First-principles data

- Y2Al3Si in Pmm2: r2SCAN incompressibility 74 GPa
- PaTc2Al in Fm-3m: r2SCAN incompressibility 192 GPa
- NiIn15Sb8P8 in C2: r²SCAN+rVV10 incompressibility 56 GPa
- BaLa2O4 in Fd-3m: r²SCAN+rVV10 incompressibility 95 GPa
- Zr2NiCu in P2_1/m: r2SCAN incompressibility 131 GPa
- LiSrIn4 in Immm: r²SCAN+rVV10 incompressibility 41 GPa
- Rb2Zn5As4 in Cmcm: r²SCAN+rVV10 incompressibility 54 GPa
- RbCO2N5 in Cc: r2SCAN incompressibility 15 GPa
- YB2C2 in P4/mbm: PBEsol incompressibility 187 GPa [observed: bulk modulus 116 GPa (polycrystal)]
- CeIrGeO in P4/nmm: r2SCAN incompressibility 96 GPa
- ordered Sr0.75Ca0.25Ag in Pm: r2SCAN incompressibility 32 GPa
- Ta4GaSi in P4/nbm: r2SCAN incompressibility 216 GPa
- Y2Ag5 in Ibam: r2SCAN incompressibility 82 GPa
- SrPt4Bi12 in Im-3: r²SCAN+rVV10 incompressibility 76 GPa
- Ni2ZnSi2 in P-3m1: r2SCAN incompressibility 170 GPa
- Ca2In in Pnma: PBEsol incompressibility 30 GPa
- Ta2V3C4 in C2/m: r2SCAN incompressibility 249 GPa
- CuFeO3 in P-1: r²SCAN+U+rVV10 incompressibility 99 GPa
- ScTaRu2 in Fm-3m: r2SCAN incompressibility 220 GPa
- Y3SnSe2 in C2/m: r2SCAN incompressibility 69 GPa
- Ti3ON3 in I-43m: r2SCAN incompressibility 176 GPa
- BaGa2SiSe6 in P1: r2SCAN incompressibility 30 GPa
- CsBiCl4 in C2/c: r²SCAN+rVV10 incompressibility 15 GPa
- CaCuIn3 in Pmma: r²SCAN+rVV10 incompressibility 60 GPa